Computed values

| formula | space group | system | method | remark | result | experiment |
|---|---|---|---|---|---|---|
| Nb2Hf2GeSi | P4mm | - | HSE06 hybrid DFT | - | volume 18 Å³/atom | - |
| Ru₂Al₃ | I4/mmm | uniaxial strain ∥ [100]: +2% | HSE06 hybrid DFT | without LO-TO splitting | top optical phonon 424 cm-1 | - |
| Cd₅HgZn₂Se₈ | P3m1 | - | Stillinger-Weber (force field) | without LO-TO splitting | top optical phonon 314 cm-1 | - |
| wurtzite BAs | P6₃mc | under 16 GPa pressure | HSE06 hybrid DFT | - | calculated band gap 1.6 eV | BAs (cubic (zinc blende), F-43m) at ambient pressure: band gap 1.82 eV (single crystal, 300 K, UV-visible absorption) |
| RbLi₂BiBr₃Cl₃ | P1 | biaxial ε∥ = -1%, (100) plane | evGW0@r²SCAN | - | calculated band gap 6.0 eV | - |
| NaGaSnS₄ | I4̄ | - | PET-OMAD-S (machine-learned potential) | - | volume 26 Å³/atom | - |
| Cs₂CdH₄ | I4/mmm | - | PET-MAD-S 1.6+D3(BJ) (machine-learned potential) | without LO-TO splitting | top optical phonon 1089 cm-1 | - |
| Ca₂CuPtN | P4/mmm | - | r2SCAN meta-GGA | - | bulk modulus 88 GPa | - |
| Cd₄HgZnS₆ | P3m1 | at the lattice parameters of Cd₄HgZnSe₆ | r2SCAN meta-GGA | without LO-TO splitting | top optical phonon 275 cm-1 | - |
| Mg2STe | R-3m | - | DFT (PBEsol) | - | calculated smallest direct gap 0.949 eV | - |
| MgHfIrIn | F4̄3m | - | HSE06 hybrid DFT | - | lattice constant a 4.638 Å; lattice constant c 6.558 Å; density 12.01 g/cm³; mean distance to the nearest neighbour 2.840 Å; mean distance from In to its 8 nearest neighbours 2.840 Å | - |
| NaGeP | P6₃mc | - | WC | - | energy of formation -0.3 eV/atom | - |
| WMo2Mn | Imm2 | - | r2SCAN meta-GGA | - | lattice constant a 4.339 Å; lattice constant b 4.340 Å; lattice constant c 6.141 Å; density 12.37 g/cm³; mean distance to the nearest neighbour 2.658 Å; mean distance from Mn to its 8 nearest neighbours 2.658 Å | - |
| ZrAgInAl | Pmmm | at the lattice parameters of ZrZnInAl | r2SCAN meta-GGA | - | electron-phonon coupling constant λ 0.218; electrons' mean free path at 300 K 14.62 nm | - |
| CaYCo₂Ge₂ | P3̄m1 | - | r2SCAN meta-GGA | doubtful: it relaxed to a cell whose proportions differ from the given one's by over 8% | volume 19 Å³/atom | - |
| Au₂Pd₂SnSb | R3m | at the lattice parameters of Au₂In₂SnSb | DFT (PBEsol) | - | resistivity times mean free path, ρλ (along c) 25.68 10⁻¹⁶ Ω m² | - |